PtSiSb (Pbca): theory against experiment

### Volume
| source | value | notes |
|---|---|---|
| r2SCAN+rVV10 | 19.32 Å³/atom | calculated |
| HSE06+D3 | 18.42 Å³/atom | calculated |
| r2SCAN | 19.51 Å³/atom | calculated |
| lab | 18.99 Å³/atom | diffraction |